{"compound": "Sc3Rh", "space_group": "Pnma", "method": "PET-OMat-S (machine-learned potential)", "bulk modulus [GPa]": 71}
{"compound": "ordered YAs0.75Sb0.25", "space_group": "Cmmm", "method": "PET-MAD-S 1.6 (machine-learned potential)", "bulk modulus [GPa]": 69}
{"compound": "intermetallic ZnCu", "space_group": "Fd-3m", "experiment": "ZnCu (Pm-3m): bulk modulus = 116.2 GPa (from measured elastic constants)", "method": "GGA-PBEsol", "bulk modulus [GPa]": 135}
{"compound": "CuIrIn4", "space_group": "P4/mmm", "method": "PET-MAD-S 1.6 (machine-learned potential)", "bulk modulus [GPa]": 89}
{"compound": "intermetallic TaCrFe2Ir12", "space_group": "Pmm2", "method": "PET-OMat-S (machine-learned potential)", "remark": "not the ground state", "bulk modulus [GPa]": 262}
{"compound": "lanthanum gold zinc germanide LaAuZn2Ge", "space_group": "I4mm", "method": "PET-OMat-S (machine-learned potential)", "bulk modulus [GPa]": 80}
{"compound": "Zr2TiC2", "space_group": "C2/m", "method": "GGA-PBEsol", "bulk modulus [GPa]": 177}
{"compound": "Cd2SiGeP3As", "space_group": "P1", "method": "GGA-PBEsol", "bulk modulus [GPa]": 74}
{"compound": "TaRhNi4", "space_group": "F-43m", "method": "r²SCAN", "bulk modulus [GPa]": 260}
{"compound": "intermetallic Ti6CuRhPt4", "space_group": "I4/mmm", "method": "GGA-PBEsol", "bulk modulus [GPa]": 202}
{"compound": "intermetallic TaNi2Zn", "space_group": "P4/mmm", "method": "r²SCAN", "bulk modulus [GPa]": 192}
{"compound": "intermetallic CaMgAuIn", "space_group": "C2/m", "method": "PET-OMAD-S (machine-learned potential)", "bulk modulus [GPa]": 52}
{"compound": "tantalum ruthenium rhodium germanide TaRuRhGe", "space_group": "I-4m2", "method": "GGA-PBEsol", "bulk modulus [GPa]": 257}
{"compound": "Al8P5BiAs2", "space_group": "Pm", "method": "GGA-PBEsol", "bulk modulus [GPa]": 75}
{"compound": "Sc4Ge2O", "space_group": "I4/mmm", "method": "GGA-PBEsol", "bulk modulus [GPa]": 104}
{"compound": "Zr3Pt2NiGe3", "space_group": "Imm2", "method": "MACE-MPA-0 (machine-learned potential)", "bulk modulus [GPa]": 164}
{"compound": "intermetallic Co3Ni2Ag3", "space_group": "Cmmm", "method": "EAM (force field)", "bulk modulus [GPa]": 143}
{"compound": "tantalum niobium molybdenum silicide TaNb2Mo2Si10", "space_group": "Fmmm", "method": "GGA-PBEsol", "bulk modulus [GPa]": 198}
{"compound": "K3H2Cl", "space_group": "P-3m1", "method": "SevenNet-0 (machine-learned potential)", "bulk modulus [GPa]": 16}
{"compound": "magnesium zinc nickel oxide Mg4Zn3NiO8", "space_group": "P3m1", "method": "SevenNet-0 (machine-learned potential)", "bulk modulus [GPa]": 116}
{"compound": "Mg2Ta4Se3S5", "space_group": "Pm", "method": "r²SCAN", "bulk modulus [GPa]": 91}
{"compound": "Zr5Fe4Rh", "space_group": "P4/mmm", "method": "GGA-PBEsol", "bulk modulus [GPa]": 170}
{"compound": "Cs2BaCdAs2", "space_group": "P-4m2", "method": "PET-OMAD-S+D3(BJ) (machine-learned potential)", "bulk modulus [GPa]": 25}
{"compound": "barium lanthanum ruthenium antimonide BaLa2Ru6Sb6", "space_group": "Fmmm", "method": "PET-OMAD-S (machine-learned potential)", "bulk modulus [GPa]": 101}